First-principles data

According to DFT (PBEsol), PtPd2NiSi2 in No. 115 has an a-axis lattice constant of 3.978 Å, a c-axis length of 5.505 Å, a mass density of 9.966 g/cm^3, a ⟨d_NN⟩ of 2.408 Å, a minimum distance from Pd to its nearest neighbors of 2.386 Å and a maximum distance from Pd to its first-shell neighbors of 2.813 Å.
According to DFT (PBE), LaYLu2O6 in No. 155 (at 8 gigapascals) has an a-axis lattice constant of 5.861 Å, a c-axis length of 14.05 Å, a mass density of 8.031 g/cm^3, a ⟨d_NN⟩ of 2.176 Å and a mean distance between the lutetium site and the 6 closest atoms of 2.177 Å.
According to DFT (PBEsol), palladium (at 5 gigapascals) has an a-axis lattice constant of 3.843 Å, a mass density of 12.45 g/cm^3, a ⟨d_NN⟩ of 2.718 Å, a minimum distance from Pd to its nearest neighbors of 2.718 Å, a maximum distance from Pd to its first-shell neighbors of 2.718 Å and a volumetric change of -2.262 %. Experiment gives Pd (Fm-3m) at ambient pressure a = 3.891 Å. Experiment gives Pd (cubic, Fm-3m) at ambient pressure a density of 12.02 g/cm³ (293 K).
According to DFT (PBE), MnP-type platinum monogermanide (uniaxial strain ∥ [010]: -2%) has an a-axis lattice constant of 5.880 Å, a b of 3.668 Å, a c-axis length of 6.227 Å, a mass density of 13.24 g/cm^3, a ⟨d_NN⟩ of 2.517 Å and a minimum distance from Pt to its nearest neighbors of 2.517 Å. Measurements on PtGe (Pnma) find a = 5.719, b = 3.697, c = 6.084 Å (diffraction, on the paper's own axes).
At the PBE+U level, Rb5Co2FeO6 in No. 122 shows an a-axis lattice constant of 8.727 Å and a c-axis length of 14.96 Å.
At the r2SCAN meta-GGA level, Hf2NbN3 in I4/mmm (-1.2% uniaxial strain along [001]) shows an a-axis lattice constant of 3.171 Å, a c-axis length of 13.36 Å, a mass density of 12.16 g/cm^3, a ⟨d_NN⟩ of 2.190 Å, a minimum distance from N to its nearest neighbors of 2.135 Å and a maximum distance from N to its first-shell neighbors of 2.291 Å.
According to DFT (PBEsol), SbCoO3 in P4mm (at 6 GPa) has an a-axis lattice constant of 3.618 Å, a c-axis length of 3.986 Å, a mass density of 7.277 g/cm^3 and a ⟨d_NN⟩ of 1.916 Å.
According to DFT (PBEsol), Zr4CAs4 in No. 139 (at 3 gigapascals) has an a-axis lattice constant of 4.602 Å, a c-axis length of 21.09 Å, a mass density of 5.032 g/cm^3, a ⟨d_NN⟩ of 2.473 Å, a minimum distance from As to its nearest neighbors of 2.556 Å and a maximum distance from As to its first-shell neighbors of 2.799 Å.
According to DFT (PBE), rhombohedral double perovskite Ba2BiTaO6 has an a-axis lattice constant of 6.148 Å, a c-axis length of 14.85 Å, a mass density of 7.796 g/cm^3, a ⟨d_NN⟩ of 2.196 Å and a minimum nearest-neighbour distance for Bi of 2.365 Å.
According to DFT (PBE), CsV2PtAu in No. 14 has an a-axis lattice constant of 8.306 Å, a b of 7.509 Å, a c-axis length of 8.720 Å and an angle β between the conventional lattice vectors a and c of 96.70 °.
At the DFT (PBE) level, AgAu2 in Cmcm (-0.5% biaxial strain in the (001) plane) shows an a-axis lattice constant of 4.152 Å, a b of 12.30 Å, a c-axis length of 4.188 Å, a mass density of 15.58 g/cm^3, a ⟨d_NN⟩ of 2.912 Å and a minimum distance from Ag to its nearest neighbors of 2.912 Å.
According to PBE+U, Rb2K4Ni2O5 in No. 136 has an a-axis lattice constant of 6.741 Å and a c-axis length of 11.86 Å.
At the r2SCAN meta-GGA level, In4Ga2As3Sb3 in No. 5 shows an a-axis lattice constant of 18.47 Å, a b of 6.208 Å, a c-axis length of 6.184 Å, a mass density of 5.567 g/cm^3, a ⟨d_NN⟩ of 2.587 Å and an angle β between the conventional lattice vectors a and c of 90.44 °.
According to DFT (PBE), t-zirconium oxide (at 6 gigapascals) has an a-axis lattice constant of 3.592 Å, a c-axis length of 5.190 Å, a mass density of 6.110 g/cm^3, a ⟨d_NN⟩ of 2.078 Å, a minimum distance from O to its nearest neighbors of 2.078 Å and a maximum distance from O to its first-shell neighbors of 2.078 Å. In experiments on ZrO2 (tetragonal, P42/nmc) at ambient pressure, a = 5.11 Å (face-centred fluorite-type cell) and the density is 6.1 g/cm³ (high-temperature form).
At the rev-vdW-DF2 level, CrPtS4 in P2/m (+1.5% uniaxial strain along [001]) shows an a-axis lattice constant of 4.976 Å, a b of 3.483 Å, a c-axis length of 6.083 Å, a mass density of 5.912 g/cm^3, a ⟨d_NN⟩ of 2.374 Å and a minimum distance from S to its nearest neighbors of 2.369 Å.
According to PBE+U, Na4CuCrF8 in No. 123 has an a-axis lattice constant of 4.114 Å and a c-axis length of 11.80 Å.